| Crystal | Symmetry | Case | Method | Remark | Result | experimental value |
|---|---|---|---|---|---|---|
| Cu2 Ga2 Se3 Te1 | C2 | +3.6% shear strain between [100] and [010] | hybrid DFT (HSE06) | - | computed smallest direct gap 1.255 eV; energy relative to the unstrained cell 3.835 meV/atom; shear stress 1.452 GPa | - |
| Tl2HfBr2I4 | C2/m | - | hybrid DFT (HSE06) | - | computed smallest direct gap 3.010 eV | - |
| Na2CuPS4 | I-42m | - | GW (G0W0@HSE06) | - | computed smallest direct gap 3.394 eV | - |
| ZnGa2GeN4 | I-42m | - | DFT-PBEsol | - | computed smallest direct gap 1.629 eV | ZnGa2GeN4 (alloy, P63mc): band gap = 3.02 eV |
| Al5 As5 Ga1 Sb1 | P3m1 | - | DFT-PBEsol | - | computed smallest direct gap 0.161 eV | - |
| Ca1 F2 | Pnnm | - | DFT (r2SCAN) | - | computed smallest direct gap 7.541 eV | Ca1 F2 (Fm-3m): smallest direct gap = 12.1 eV (far-UV reflectance) |
| As1 Be2 Ca1 P1 | I4mm | - | HSEsol | - | computed smallest direct gap 1.338 eV | - |
| Ag1 In1 O4 Zn2 | I4̄2m | -1% uniaxial strain along [110] | DFT (r2SCAN) | doubtful: the gap is so narrow that the bands may be crossed or inverted | computed smallest direct gap 0.064 eV | - |
| Ga3 In3 P8 Y2 | P3m1 | - | mTASK | - | computed smallest direct gap 1.453 eV | - |
| LaSF | P4/nmm | - | rMGGAC | - | computed smallest direct gap 2.078 eV | band gap = 2.71 eV (powder, diffuse reflectance) |
| Bi1 Mg1 O3 | R3̄ | -1% biaxial strain in the (10-10) plane | DFT (r2SCAN) | - | computed smallest direct gap 1.567 eV | - |
| Sn2As2Te5 | P-3m1 | - | revPBE0 | doubtful | computed smallest direct gap 0.767 eV | - |
| Mg1 S1 Se4 Zn4 | R3m | at 4.5 GPa | r2SCAN+SOC | - | computed smallest direct gap 2.128 eV | - |
| In3GaP3Sb | Pm | - | hybrid DFT (HSE06) | - | computed smallest direct gap 0.174 eV | - |
| Al2 K1 Rb1 S4 | Pm | - | DFT (LDA) | - | computed smallest direct gap 3.361 eV | - |
| Cs1 Ga1 Te2 | C2 | - | DFT (r2SCAN) | - | computed smallest direct gap 2.021 eV | - |